Calculated properties

1. two-layer pseudowollastonite (CaSiO3), uniaxially strained by -1.2% along [001]: PBEsol V/N 13.1 A^3/atom [experimental value: unstrained CaSiO3 (C2/c): volume = 13.27 Å³/atom (diffraction)]
2. beta1-Ni3Si: PBEsol V/N 10.4 A^3/atom
3. tetragonal AlP (space group No. 136), biaxially strained by +0.5% in the (100) plane: PBEsol V/N 21.5 A^3/atom
4. rhombohedral YAlO3 (space group No. 167), biaxially strained by +2.4% in the (0001) plane: PBEsol V/N 10.4 A^3/atom [experimental value: unstrained YAlO3 (P63/mmc): volume = 12.34 Å³/atom (diffraction)]